First-principles data

monoclinic Ba₈Ca₇La₈Bi₈SnO₄₈ (space group C2/m) by r2SCANh → calculated band gap E_g 0.15 eV
trigonal Hf₆CN₂(0001) surface (space group P3̄1m) by r²SCAN → vacuum work function 4.72 eV
tetragonal Ag₂CdSiO₄ (space group I4̄) by r2SCAN+rVV10 → formation energy per atom -1.49 eV/atom
rhombohedral Ca₃Ga₂S₆ (space group R3̄m) by r2SCAN+rVV10 → rigidity modulus 25 GPa, tensile modulus 64 GPa
Hf2Zr3N4 (space group C2/m) by r²SCAN → average surface energy of the equilibrium crystal shape 1.639 J/m^2, area fraction of the dominant facet family in the Wulff shape 62 %, degree of flatness of the equilibrium particle shape 1.03, elongation of the Wulff shape 1, sphericity Ψ of the equilibrium particle shape 0.83, energy of formation for a particle 5 nanometres in size -1.552 eV/atom
tetragonal Ba₈Zr₃Sb₄O₂₄ (space group I4/mmm) by HSE06 → formation energy per atom -2.67 eV/atom
monoclinic NiIrSb₆ (space group C2/m) by r2SCAN+rVV10 → calculated band gap E_g 0.00 eV
tetragonal Nb₄CuSi (space group P4/mcc) by PBEsol → average volume per atom 15.8 A^3/atom
MgCdSi2P4 (space group I-4), (110) surface, against: water by HSE06, as a correction to r2SCAN+rVV10 → HSE06 depth of the valence band maximum below the vacuum level 5.92 eV, E_vac − E_C (HSE06) 3.84 eV
inverse spinel Mn₂FeO₄ (space group Imma) by r²SCAN → elongation of the Wulff shape 1.04, degree of flatness of the equilibrium particle shape 1.04, average surface energy of the equilibrium crystal shape 1.157 J/m^2, energy of formation for a particle 5 nanometres in size -1.820 eV/atom, sphericity Ψ of the equilibrium particle shape 0.95
triclinic Mg₁₁Mn₂O₁₃ (space group P1̄) by r2SCAN+U → incompressibility 165 GPa
cubic Cs₂RbYF₆ (space group Fm3̄m) by r²SCAN → rigidity modulus 12 GPa, tensile modulus 32 GPa
tetragonal LaMg₄Sn₂ (space group P4₂/mnm) by r²SCAN → rigidity modulus 33 GPa, tensile modulus 81 GPa
10H-SiC (space group P3m1) by HSE06 → average volume per atom 10.3 A^3/atom [measured: volume = 10.34 Å³/atom (diffraction)]
tetragonal MnRhAl₂ (space group P4/mmm), neutral point defect V_Mn, Mn-rich chemical potentials by r²SCAN → formation energy E_f 1.16 eV
hexagonal La₅Ge₃ (space group P6₃/mcm) by r²SCAN → crystal density 6.17 g/cc, energy relative to competing phases 45 meV/atom, cohesive energy (E_coh) 4.72 eV/atom, N(E_F) 0.68 per eV per atom
tetragonal Ag₂InBS₄ (space group I4̄) by HSE06 → calculated E_g^dir 2.41 eV, crystal density 4.81 g/cc, energy relative to competing phases 32 meV/atom
rhombohedral Fe₇Ti₃O₁₅ (space group R3̄) by r²SCAN → crystal density 5.06 g/cc, energy relative to competing phases 33 meV/atom, cohesive energy (E_coh) 5.77 eV/atom
orthorhombic copper zinc silicon sulfide (space group Pmn2₁) by HSE06 → calculated E_g^dir 2.64 eV, crystal density 3.95 g/cc, energy relative to competing phases -24 meV/atom [measured: smallest direct gap = 3.32 eV (wurtz-stannite, 300 K), density = 3.964 g/cm³ (orthorhombic, calculated from X-ray cell)]
cubic Rh₃SnB(111) surface (space group Pm3̄m) by r²SCAN → surface energy per unit area 1.70 J/m^2
Bi4Ti3O12 (space group I4/mmm), (101) surface by DD-RSH-CAM, as a correction to r2SCAN+rVV10 (remark: a learned potential puts a cut that couldn't be used 0.13 J/m² lower; the crystal distorts in a learned potential) → depth of the valence band maximum below the vacuum level from DD-RSH-CAM 6.41 eV, electron affinity χ calculated with DD-RSH-CAM 2.97 eV
tetragonal SrPd₂Si₂(104) surface (space group I4/mmm) by r²SCAN → surface energy per unit area 1.01 J/m^2
monoclinic Hf₅N₂ (space group C2/c), point defect Oᵢ by r²SCAN → single-atom oxygen binding energy in the host 5.31 eV, V(host + one O atom) − V(host) -0.2 Å^3, net cell magnetic moment change ΔM for one added O atom 0.00 μ_B
Mo₆Fe₇ μ phase by r²SCAN → maximum local magnetic moment 2.71 μ_B, magnetisation μ_0M 0.00 T, Fermi-level spin polarization magnitude 0.00 %, energy change from FM to the most stable non-FM ordering -25 meV per magnetic atom
LuAg4Ir3(SO4)8 (space group C2/m) by HSE06 → formation energy per atom -1.25 eV/atom
mullite-type Bi₂Fe₄O₉ by r²SCAN → maximum local magnetic moment 3.82 μ_B, magnetisation μ_0M 0.00 T, energy change from FM to the most stable non-FM ordering -284 meV per magnetic atom [measured: ordered moment = 3.73 μB (single crystal, for Fe, 15 K, single-crystal neutron diffraction)]
hexagonal InNb₆Te₈(101̄0) surface (space group P6̄) by r²SCAN → energy of hydrogen adsorption with the regularized-restored SCAN (r²SCAN) functional -1.10 eV, ΔE_OOH* (r2SCAN) 1.233 eV
cubic actinium trihydride (space group Fm3̄m) by optB86b-vdW → average volume per atom 12.1 A^3/atom
monoclinic CuAlSeS (space group Cc) by r²SCAN → average volume per atom 19.9 A^3/atom
LiSn15Te16 (space group Im-3m), no spin by r2SCAN+rVV10 → calculated band gap E_g 0.00 eV
rhombohedral Ho₂Mn₂Co₁₅ (space group R3̄m) by r²SCAN (remark: 4f moments left out) → maximum local magnetic moment 3.47 μ_B, magnetisation μ_0M 1.51 T, Fermi-level spin polarization magnitude 47 %, energy change from FM to the most stable non-FM ordering 112 meV per magnetic atom
rhombohedral chromium silicon telluride (space group R3̄) by r²SCAN → formation energy per atom -0.34 eV/atom